Simulation summary

Within r²SCAN, RhHo2Si3 (P63/mmc) is found to have a bulk resistivity at room temperature of 34.0 μΩ-cm.
Ir4Si5 (P21/m) was studied in r²SCAN, where its bulk resistivity at room temperature equals 31.0 μΩ-cm.
ordered Hf0.25Ti0.75N (Cmmm) was studied in r²SCAN, where its bulk resistivity at room temperature equals 22.0 μΩ-cm.
Within PBEsol + SOC, SrPtSi3 (I4mm) is found to have a bulk resistivity at room temperature of 22.0 μΩ-cm.
Ga2NiPr (Cmmm) was studied in r²SCAN, where its bulk resistivity at room temperature equals 38.0 μΩ-cm.
tetragonal tungsten disilicide (I4/mmm) was studied in r²SCAN, where its bulk resistivity at room temperature equals 10.0 μΩ-cm. In experiments on it, the resistivity is 70 μΩ cm.
Within r²SCAN, La3Ta2N6 (I4/mmm) is found to have a bulk resistivity at room temperature of 51.0 μΩ-cm.
Zn3Ni2Ca2 (C2/m) was studied in r²SCAN, where its bulk resistivity at room temperature equals 18.0 μΩ-cm.
Within GGA-PBEsol, Ni7Co (Fm-3m) is found to have a bulk resistivity at room temperature of 2.0 μΩ-cm.
RhAuZn2 (P4/mmm) was studied in r²SCAN, where its bulk resistivity at room temperature equals 7.3 μΩ-cm.
Within r²SCAN, ZnPd6Nb (P4/mmm) is found to have a bulk resistivity at room temperature of 18.0 μΩ-cm.
LaRh2Ge2 (I4/mmm) was studied in r²SCAN, where its bulk resistivity at room temperature equals 22.0 μΩ-cm.
Within PBEsol + SOC, BaMg2Au2 (I4/mmm) is found to have a bulk resistivity at room temperature of 18.0 μΩ-cm.
Within r²SCAN, Hf2PSe2 (R-3m) is found to have a bulk resistivity at room temperature of 51.0 μΩ-cm.
Within r²SCAN, Ca2Ni2Rh (Immm) is found to have a bulk resistivity at room temperature of 14.0 μΩ-cm.
Ga9Ru5La2 (I4/mmm) was studied in r²SCAN, where its bulk resistivity at room temperature equals 48.0 μΩ-cm.
InIr2Sc (P4/mmm) was studied in r²SCAN, where its bulk resistivity at room temperature equals 10.0 μΩ-cm.
Within r²SCAN, Ir2Si (Pnma) is found to have a bulk resistivity at room temperature of 46.0 μΩ-cm.
Within r²SCAN, Cu6ZnGa (P-6m2) is found to have a bulk resistivity at room temperature of 4.5 μΩ-cm.
Ni5Ba2Ge4 (C2/m) was studied in r²SCAN, where its bulk resistivity at room temperature equals 69.0 μΩ-cm.
Within r²SCAN, LaNiZnSn2 (P4/nmm) is found to have a bulk resistivity at room temperature of 22.0 μΩ-cm.
ZrSi2 (zirconium disilicide) (Cmcm) was studied in r²SCAN, where its bulk resistivity at room temperature equals 17.0 μΩ-cm. When it is measured, the resistivity is 35 μΩ cm (295 K).
Ni4Ca3Si4 (I-43m) was studied in r²SCAN, where its bulk resistivity at room temperature equals 37.0 μΩ-cm.
Within r²SCAN, Mg3TiNi2 (Fd-3m) is found to have a bulk resistivity at room temperature of 29.0 μΩ-cm.